* zinc blende gallium monoarsenide [F-43m]: DFT (PBE) computed minimum direct band gap 0.155 eV; vs measured: band gap = 1.42 eV (zincblende, 300 K, spectroscopic ellipsometry)
* pyrite FeS2 [Pa-3]: DFT (PBEsol) computed minimum direct band gap 0.360 eV